{"formula": "1T-SnS2", "xc": "r2SCAN+D3(BJ)", "hole mass (harmonic mean over directions) [m_e]": 0.832}
{"formula": "zinc-blende ZnSe", "sg": "F-43m", "case": "-0.75% biaxial strain parallel to (001)", "xc": "GGA-PBE", "hole mass (harmonic mean over directions) [m_e]": 0.222, "energy relative to the unstrained cell [meV/atom]": 0.751, "mean in-plane stress, positive in tension [GPa]": -0.568, "measured": "unstrained ZnSe (zincblende, F-43m): hole mass 0.6 m_e"}
{"formula": "AlBNAs", "sg": "R3m", "xc": "revPBE", "hole mass (harmonic mean over directions) [m_e]": 0.304}
{"formula": "rock-salt MgO", "xc": "GLLB-SC", "hole mass (harmonic mean over directions) [m_e]": 1.065}
{"formula": "cubic InP", "sg": "F-43m", "xc": "r2SCAN+SOC", "hole mass (harmonic mean over directions) [m_e]": 0.168, "measured": "hole mass 0.64 m_e (density-of-states)"}
{"formula": "rutile SnO2", "sg": "P42/mnm", "case": "-1.5% biaxial strain in the (001) plane, other dimensions held", "xc": "PBEsol+SOC", "hole mass (harmonic mean over directions) [m_e]": 1.341}
{"formula": "GaAlBP3", "sg": "P3m1", "xc": "PBE+D3", "hole mass (harmonic mean over directions) [m_e]": 0.269}
{"formula": "zinc-blende AlP", "case": "+1% uniaxial strain parallel to [001]", "xc": "GLLB-SC", "hole mass (harmonic mean over directions) [m_e]": 0.393}
{"formula": "cubic BaF2", "sg": "Fm-3m", "case": "+1.5% uniaxial strain along [110]", "xc": "LDA", "remark": "doubtful", "hole mass (harmonic mean over directions) [m_e]": 3.182}
{"formula": "YAlN2", "sg": "P3m1", "xc": "r²SCAN", "hole mass (harmonic mean over directions) [m_e]": 1.981}
{"formula": "zinc-blende ZnS", "sg": "F-43m", "case": "at 1.5 GPa", "xc": "r²SCAN", "hole mass (harmonic mean over directions) [m_e]": 0.395, "measured": "ZnS (zincblende, F-43m) at ambient pressure: hole mass 0.59 m_e (300 K)"}
{"formula": "Rb2Te", "sg": "Fm-3m", "case": "lattice fixed to that of Rb2Se", "xc": "r2SCAN+D4", "remark": "doubtful", "hole mass (harmonic mean over directions) [m_e]": 1.884}
{"formula": "normal spinel MgAl2O4", "xc": "TPSS", "hole mass (harmonic mean over directions) [m_e]": 2.681}
{"formula": "Cd3STe2", "sg": "I-4m2", "xc": "LDA", "hole mass (harmonic mean over directions) [m_e]": 0.114}
{"formula": "CsLi3F4", "sg": "Pm-3m", "xc": "GGA-PBE", "remark": "doubtful", "hole mass (harmonic mean over directions) [m_e]": 0.961}
{"formula": "Si2N2O", "sg": "Cmc21", "case": "at 12 GPa", "xc": "GGA-PBEsol", "hole mass (harmonic mean over directions) [m_e]": 1.362, "shear modulus (Hill average) [GPa]": 87.78, "Young's modulus (Hill average) [GPa]": 204.6, "Poisson's ratio (Hill average)": 0.165, "longitudinal speed of sound in a polycrystal [km/s]": 8.382, "measured": "Si2N2O (Cmc21) at ambient pressure: shear modulus 100 GPa (ceramic, 99.6% dense), Young's modulus 216.5 GPa (polycrystal, 100% dense, ultrasonic pulse-echo overlap and resonance), Poisson's ratio 0.2 (ceramic, hot-pressed)"}
{"formula": "layered LiRhO2", "xc": "GGA-PBE", "hole mass (harmonic mean over directions) [m_e]": 3.329}
{"formula": "O3-NaScO2", "xc": "SCAN", "hole mass (harmonic mean over directions) [m_e]": 1.012}
{"formula": "InAlN2", "sg": "R3m", "case": "-0.8% biaxial strain parallel to (0001)", "xc": "GGA-PBE", "hole mass (harmonic mean over directions) [m_e]": 0.350}
{"formula": "Al2AsSb", "sg": "P-4m2", "xc": "GGA-PBE", "hole mass (harmonic mean over directions) [m_e]": 0.198}
{"formula": "Na2HgO2", "sg": "I4/mmm", "case": "-4.5% biaxial strain in the (001) plane", "xc": "r²SCAN", "remark": "doubtful", "hole mass (harmonic mean over directions) [m_e]": 1.879}
{"formula": "zinc-blende SiGe", "sg": "F-43m", "case": "-1.5% biaxial strain parallel to (001)", "xc": "r²SCAN", "hole mass (harmonic mean over directions) [m_e]": 0.161, "energy relative to the unstrained cell [meV/atom]": 5.074, "mean in-plane stress, positive in tension [GPa]": -2.587}
{"formula": "Na3As-type Li3P", "case": "+1% biaxial strain parallel to (11-20)", "xc": "GGA-PBEsol", "hole mass (harmonic mean over directions) [m_e]": 0.611, "shear modulus (Hill average) [GPa]": 34.17, "Young's modulus (Hill average) [GPa]": 79.19, "energy relative to the unstrained cell [meV/atom]": 0.730, "mean in-plane stress, positive in tension [GPa]": 0.993}
{"formula": "O3-NaRhO2", "sg": "R-3m", "case": "-1.5% biaxial strain parallel to (0001)", "xc": "GGA-PBEsol", "hole mass (harmonic mean over directions) [m_e]": 3.619, "energy relative to the unstrained cell [meV/atom]": 4.884, "mean in-plane stress, positive in tension [GPa]": -4.688}
{"formula": "Ga3AlP4", "sg": "R3m", "case": "lattice fixed to that of Ga3AlAs4", "xc": "GGA-PBEsol", "hole mass (harmonic mean over directions) [m_e]": 0.172}
{"formula": "MgZn2Se3", "sg": "I-4m2", "xc": "GGA-PBEsol", "hole mass (harmonic mean over directions) [m_e]": 0.301, "shear modulus (Hill average) [GPa]": 22.48, "Young's modulus (Hill average) [GPa]": 59.81, "elastic constant C11 [GPa]": 97.14, "elastic constant C12 [GPa]": 29.35}
{"formula": "zinc-blende CdTe", "xc": "LDA", "hole mass (harmonic mean over directions) [m_e]": 0.123, "measured": "hole mass 0.63 m_e"}
{"formula": "B2AsSb", "sg": "R3m", "case": "-3% uniaxial strain along [0001]", "xc": "LDA", "hole mass (harmonic mean over directions) [m_e]": 0.235, "energy relative to the unstrained cell [meV/atom]": 13.08, "uniaxial stress, positive in tension [GPa]": -9.206}
{"formula": "MgZnO2", "sg": "R3m", "xc": "GGA-PBEsol", "remark": "doubtful", "hole mass (harmonic mean over directions) [m_e]": 0.702}
{"formula": "GaAlN2", "sg": "P3m1", "xc": "r²SCAN", "hole mass (harmonic mean over directions) [m_e]": 0.683}
{"formula": "ZnTe", "sg": "F-43m", "xc": "LDA", "hole mass (harmonic mean over directions) [m_e]": 0.181, "measured": "hole mass 0.6 m_e (300 K)"}
{"formula": "GaAlP2", "sg": "R3m", "case": "on the lattice of GaAlAs2", "xc": "GGA-PBEsol", "hole mass (harmonic mean over directions) [m_e]": 0.207}